Simulation summary

PtAuPd2Zn4 in No. 47 by DFT-PBEsol -> computed band gap 0.0 eV
GaAl3N4 in No. 215 by DFT-PBE -> lowest optical-branch frequency at the BZ center (negative for an imaginary mode) 241.0 cm⁻¹, orientationally averaged electronic relative permittivity εr,∞ 4.914
AlBN2 in No. 187, at a pressure of 1.5 GPa by PET-MAD-S 1.6+D3(BJ) (machine-learned potential) -> volume per atom 12 Å3/atom
cubic cesium trichlorogermanate by DFT-r2SCAN -> B0 31 GPa
HfWO4 in No. 123 by revPBE -> computed band gap 0.0 eV
HfVB2 in No. 31, +2.25% shear deformation between [001] and [010] by DFT-r2SCAN -> electronic density of states near the Fermi level (within about 0.2 eV) 0.397 states/eV per atom, energy relative to the unstrained structure 3.223 meV/atom, shearing stress 4.212 GPa
SnGe2Si3N8 in Pm by DFT-PBEsol -> volume per atom 12 Å3/atom
galena (lead monosulfide), initial symmetry R3m by DFT-PBEsol -> volume per atom 26 Å3/atom [observed: volume 25.98 Å³/atom (200 K, diffraction)]